Simulation summary

| formula | symmetry | case | method | remark | result | observed |
|---|---|---|---|---|---|---|
| Ir7Mg4As6 | Im-3m | - | r2SCAN meta-GGA | - | cell length a 8.116 Å | a = 8.082 Å (diffraction) |
| CrB-type ScSi | - | - | DFT (PBEsol) | - | cell length a 3.9473 Å; b 9.8217 Å; lattice parameter c 3.6393 Å | a = 3.988, b = 9.882, c = 3.659 Å (powder, experimental cell quoted from ICSD 42946, on the paper's own axes) |
| PdIn | Pm-3m | - | RPBE | - | cell length a 3.340 Å | a = 3.22 Å (CsCl type) |
| perovskite phase of CaTiO3 | - | (001) film clamped to the lattice of SrMoO3, space group Pmn21, pseudocubic axes a ≤ b | DFT-LDA | not checked against measurements | a-axis length 3.919 Å; b 3.919 Å; lattice parameter c 3.675 Å; unit-cell volume per formula unit (V/Z) 56.44 Å3; mean metal–anion–metal bridging angle between octahedra 152.6 deg | - |